First-principles data

DFT-PBEsol gives Ge2Si (I-4m2, No. 119) (+1% biaxial strain in the (001) plane) (remark: without LO-TO splitting) a top optical phonon of 395 cm⁻¹.

DFT-PBE gives Ba2AlSbO6 (P4/mmm, No. 123) a mean electron mass of 0.23 electron masses.

DFT-PBEsol predicts that monoclinic Ga2O3 (+1% biaxial strain in the (100) plane) has an energy relative to the unstrained cell of 1.452 meV/atom and a mean in-plane stress, positive in tension of 2.303 GPa.

MACE-MPA-0 (machine-learned potential) predicts that BaSnTe2 (R-3m) (remark: without LO-TO splitting) has a top optical phonon of 112 cm⁻¹.

DFT-PBE gives Ag4CuNiSn2 (Pm, No. 6) (+2.4% biaxial strain in the (100) plane) a density of states within about 0.2 eV of the Fermi level of 0.375 states/eV per atom, an energy relative to the unstrained cell of 5.458 meV/atom and a mean in-plane stress, positive in tension of 2.197 GPa.

DFT-r2SCAN predicts that AlSb (F-43m, No. 216) (remark: without LO-TO splitting) has a top optical phonon of 314 cm⁻¹. In the lab, it shows a highest zone-centre phonon of 319 cm⁻¹ (infrared reststrahlen reflectivity).

DFT-PBE gives Cs2PbMgBr6 (Pmm2) a computed band gap of 2.4 eV.

DFT-PBE predicts that PbSrSn2O6 (P4/mmm, No. 123) has a bulk modulus of 144 GPa.

DFT-PBEsol gives Fe2Co3Ni3 (P4mm, No. 99) a volume of 11 Å³ per atom.

PBE+D3(BJ) predicts that W3MoS3Se5 (Cm, No. 8) (+0.8% biaxial strain in the (100) plane) has a volume of 19 Å³ per atom.

DFT-PBE gives Sr2ZnReO6 (Fm-3m, No. 225) a lattice constant a of 8.026 Å, a density of 6.718 g/cm³ and a mean distance to the nearest neighbour of 2.129 Å.

SevenNet-l3i5 (machine-learned potential) predicts that In2GaAlSe6 (P-6m2, No. 187) has a shear modulus (Hill average) of 15.41 GPa, a Young's modulus (Hill average) of 42.05 GPa, an elastic constant C11 of 77.43 GPa, an elastic constant C12 of 60.10 GPa, an elastic constant C13 of 33.69 GPa and an elastic constant C33 of 66.44 GPa.

DFT-PBE predicts that TaWC2 (P4/mmm, No. 123) has a density of states within about 0.2 eV of the Fermi level of 0.397 states/eV per atom and a mean Fermi velocity of 8.359 10⁵ m/s.

DFT-PBEsol gives Al2TaNbO8 (Cm, No. 8) (-1.5% uniaxial strain along [010]) a lattice constant a of 12.24 Å, a lattice constant b of 3.721 Å, a lattice constant c of 6.484 Å, a density of 5.390 g/cm³, a mean distance to the nearest neighbour of 1.859 Å and a shortest distance from Ta to its first shell of neighbours of 1.815 Å.

DFT-r2SCAN predicts that LuCuSn (P6_3mc, No. 186) (-1.6% biaxial strain in the (10-10) plane) has a lattice constant c of 7.011 Å, a density of 9.864 g/cm³, a mean distance to the nearest neighbour of 2.708 Å, a shortest distance from Sn to its first shell of neighbours of 2.651 Å, a longest distance from Sn to its first shell of neighbours of 3.230 Å and a strain normal to the (10-10) plane of 1.020 %. When unstrained LuCuSn (P63mc) is measured, a = 4.464, c = 7.09 Å (powder and single-crystal XRD).

DFT (LDA) gives a sheet of GeSnSe4 (+1.6% biaxial strain in its plane) a hole mass (harmonic mean over directions) of 0.380 m_e.